First-principles data

LaCo$_4$Si$_4$ (I4/m, no. 87) was studied in DFT (PBE), where its atomic volume equals 14.4 Å^3/atom.
orthorhombic GeS (Pnma) was studied in DFT (PBE), where its atomic volume equals 22.0 Å^3/atom. In experiments on it, the volume is 20.48 Å³/atom (diffraction).
Within r2SCANh, Li2BeF4 (I-42m) is found to have an atomic volume of 10.0 Å^3/atom. In experiments on Li2BeF4 (R-3), the volume is 10.82 Å³/atom (diffraction).
Within r2SCAN+U, Mg$_4$Mn$_2$SiO$_8$ (I4/mmm, no. 139) is found to have an atomic volume of 10.2 Å^3/atom.
Within DFT (PBE), LaBeAl (P$\bar{6}$m2, no. 187) is found to have an atomic volume of 22.6 Å^3/atom.
Within DFT (r2SCAN), silver tin diselenide (R$\bar{3}$m, no. 166) is found to have an atomic volume of 23.1 Å^3/atom.
Within hybrid DFT (HSE06), BaHfN$_2$ (P4/nmm, no. 129) is found to have an atomic volume of 17.9 Å^3/atom.
Within r2SCAN+rVV10, LiHgVO$_4$ (P$\bar{4}$2$_1$m, no. 113) is found to have an atomic volume of 13.5 Å^3/atom.
Within r2SCAN+rVV10, lanthanum sulfide iodide (R$\bar{3}$m, no. 166) is found to have an atomic volume of 35.2 Å^3/atom.
chromium(II) fluoride (Pbcn, no. 60) was studied in r2SCAN+U+rVV10, where its atomic volume equals 12.5 Å^3/atom. Experimentally, CrF2 (P21/c) has a volume of 12.96 Å³/atom (diffraction).
CsCuCl$_2$ (I$\bar{4}$2d, no. 122) was studied in DFT (PBE), where its atomic volume equals 29.4 Å^3/atom.
Y$_2$PtGe$_6$ (Amm2, no. 38) was studied in DFT (r2SCAN), where its atomic volume equals 20.1 Å^3/atom.
LuScAs (P4/nmm, no. 129) was studied in DFT (PBE), where its atomic volume equals 21.4 Å^3/atom.
Within DFT (r2SCAN), Co4Fe5Ge3O16 (C2) is found to have an atomic volume of 10.3 Å^3/atom.
Gd$_2$Os$_2$Al (Cmmm, no. 65) was studied in DFT (PBE), where its atomic volume equals 23.0 Å^3/atom.
Within DFT (PBE), Li$_5$SbO$_5$ (C2/m, no. 12) is found to have an atomic volume of 10.0 Å^3/atom. Measurements on Li5SbO5 (C2/m) find a volume of 9.64 Å³/atom (diffraction).